Calculated properties

TiZr3Rh4 [Pmmm] | PET-OMat-S (machine-learned potential) | formation energy -0.74 eV/atom
Ga4N3P [Amm2] | r2SCAN | formation energy -0.40 eV/atom
Mg4Nb2O9 [P321], P321 atomic arrangement with 50% mixed pairs | MACE-MPA-0 (machine-learned potential) | formation energy -2.71 eV/atom; vs lab value: Mg4Nb2O9 (P-3c1): formation enthalpy -4424 kJ/mol, or -3.057 eV/atom (powder, DSC heat of reaction of MgO with Nb2O5)
Sc3Ga [Pm-3m] | SevenNet-0 (machine-learned potential) | formation energy -0.35 eV/atom
FePt5 [Cmmm] | PBEsol | formation energy -0.14 eV/atom
Y2CoPd3 [R-3m] | MACE-MPA-0 (machine-learned potential) | formation energy -0.63 eV/atom
In4AlPSb4 [Imm2] | PBEsol | formation energy -0.09 eV/atom
ScPt6Ag [P4/mmm] | optB88-vdW (remark: doubtful: it includes the strain energy of another functional's geometry) | formation energy -0.54 eV/atom
LuZr4TiGe4 [P4/m] | revTPSS (remark: doubtful: it includes the strain energy of another functional's geometry) | formation energy -0.92 eV/atom
WMnAs [P4/nmm] | vdW-DF2 (remark: not the ground state; doubtful: it includes the strain energy of another functional's geometry) | formation energy 0.38 eV/atom
HgZnSeTe [Pmn21] | HSE06 (remark: doubtful: it includes the strain energy of another functional's geometry) | formation energy -0.50 eV/atom
LiFeSe2 [R-3m] | PBEsol | formation energy -0.55 eV/atom
KBaSb [P-62m] | AM05 | formation energy -0.84 eV/atom
Li2AgAuP4 [P1] | PBEsol | formation energy -0.31 eV/atom
Ta6MoW4Fe [Imm2] | HSE06 | formation energy -0.02 eV/atom
Sc5RhPd4 [P4/mmm] | HSE06 (remark: doubtful: it includes the strain energy of another functional's geometry) | formation energy -1.08 eV/atom
Cu2CrCl6 [R3] | r²SCAN+rVV10 (remark: doubtful) | formation energy -1.01 eV/atom
TaCuGa2 [P4/mmm] | RPA@r²SCAN | formation energy -0.22 eV/atom
PbTiAs2O8 [P-3] | MACE-MPA-0 (machine-learned potential) | formation energy -1.82 eV/atom
MoMg6 [Fm-3m] | AM05 (remark: doubtful: it includes the strain energy of another functional's geometry) | formation energy 0.30 eV/atom
Hf2TaPdSi4 [Pmm2] | r2SCAN | formation energy -0.33 eV/atom
NbCo3 [R-3m] | BEEF-vdW (remark: doubtful: it includes the strain energy of another functional's geometry) | formation energy -0.14 eV/atom; vs lab value: NbCo3 (phase not stated): formation enthalpy -14.1 kcal/mol (298 K)
Ca2Pd3AgSn4 [P-4m2] | TM (remark: doubtful: it includes the strain energy of another functional's geometry) | formation energy -0.58 eV/atom
Pb3Sn2SSe4 [R3m] | HSE06 (remark: doubtful: it includes the strain energy of another functional's geometry) | formation energy -0.51 eV/atom
Co3CuInBi [P3m1] | AM05 | formation energy 0.28 eV/atom
CaInZnSi2 [I-4m2] | r2SCAN | formation energy -0.12 eV/atom
TiGa4 [Im-3m] | r2SCAN | formation energy 0.00 eV/atom
CdBi2S4 [C2/m] | optB88-vdW (remark: doubtful: it includes the strain energy of another functional's geometry) | formation energy -0.62 eV/atom
PtPdGe2Si2 [R-3m] | r2SCAN | formation energy -0.20 eV/atom
Ca2CoCuO4 [Immm], Immm atomic arrangement with 100% mixed pairs | r2SCAN | formation energy -1.95 eV/atom
IrGa [Pnma] | HSE06 (remark: doubtful: it includes the strain energy of another functional's geometry) | formation energy -0.43 eV/atom; vs lab value: IrGa (Pm-3m): formation enthalpy -86.6 kJ/mol, or -0.4488 eV/atom (298 K, direct synthesis calorimetry)
ScPd6In2 [P-62m] | r²SCAN+rVV10 | formation energy -0.62 eV/atom